At the PBEsol level, MoTa2W3 in P-3m1 shows a density of electronic states g(E) within roughly 0.2 eV on either side of the Fermi level of 0.438 states/eV per atom, a Voigt–Reuss–Hill shear modulus of 121.7 GPa, an E_Hill of 318.9 GPa, a stiffness matrix element C11 of 435.6 GPa, a stiffness matrix element C12 of 194.4 GPa and a stiffness matrix element C13 of 207.9 GPa.
According to PBEsol, GeSe2O6 in P2_1/c, monoclinic ((100) plane strained biaxially by +1%, remaining dimensions unchanged) has a strain energy Es of 0.683 meV/atom and a mean in-plane normal stress in the tension-positive convention of 0.769 GPa.
According to TM, LuZn2In in Fm-3m, cubic has a density of electronic states g(E) within roughly 0.2 eV on either side of the Fermi level of 0.215 states/eV per atom and an average Fermi velocity of 5.689 10⁵ m/s.
At the PET-OMat-S (machine-learned potential) level, Mo5RuRhAl in Pmm2 shows a volume per atom of 15.1 A^3/atom.
At the PBEsol level, LaMg2Ag4 in I4/mmm, tetragonal shows a stiffness matrix element C44 of 21.28 GPa, a Poisson's ratio (Hill) of 0.333, a polycrystalline P-wave velocity of 3.907 km s⁻¹, a polycrystalline shear wave velocity of 1.953 km s⁻¹ and a θD from elastic constants of 239.7 K.
At the PBEsol level, MgSc2SiO6 in R3, rhombohedral shows a θD from elastic constants of 748.8 K.
At the HSE06 level, Hf3TiZn4 in Im-3m, cubic shows a calculated Eg of 0.00 eV.
According to HSE06, Cu2HgGeTeSSe2 in P1, triclinic (remark: doubtful) has a calculated Eg of 0.60 eV.
According to PBEsol, GaSbO3 in R3m (at 1.5 GPa) has a static k value of 18.0.
At the PBEsol level, Na2MgZrSe4 in P2/m, monoclinic ((010) plane strained biaxially by +1%, remaining dimensions unchanged) (remark: doubtful) shows a static k value of 45.4.
According to PBEsol, CaCu4Cd in F-43m, cubic has a lowest Γ-point phonon frequency excluding acoustic modes (imaginary reported as negative) of 101.8 cm-1.
At the LDA level, GaAl2BAs4 in R3m, rhombohedral shows a volume per atom of 20.0 A^3/atom.
According to PBEsol, MgZn5O6 in P31m, trigonal has a CBM effective mass of 0.18 mₑ.
At the ωB97X level, GaAl2N3 in I4/mmm, tetragonal shows a calculated Eg of 8.97 eV. In experiments on GaAl2N3 (alloy, P63mc), the band gap is 4.87 eV (film, optical transmittance and reflectance).
At the PBEsol on HSE06 bands with spin–orbit coupling level, Be2SSe in P-4m2 (at 1.5 GPa) shows a one-third of the trace of the electron mobility tensor at 300 K of 698.9 cm2/V·s, a basal-plane electron mobility at 300 K of 600.5 cm2/V·s, a μn (∥ c, T = 300 K) of 895.5 cm2/V·s, a μp at 300 K (isotropic average) of 259.1 cm2/V·s, a hole drift mobility μp (⊥ c, T = 300 K) of 275.1 cm2/V·s and a μh,c (300 K) of 227.2 cm2/V·s.
According to r2SCAN, Si4C3Ge in P-43m, cubic ((001)-plane biaxial strain: -0.5%) has a density of electronic states g(E) within roughly 0.2 eV on either side of the Fermi level of 0.113 states/eV per atom, a strain energy Es of 0.671 meV/atom and a mean in-plane normal stress in the tension-positive convention of -1.643 GPa.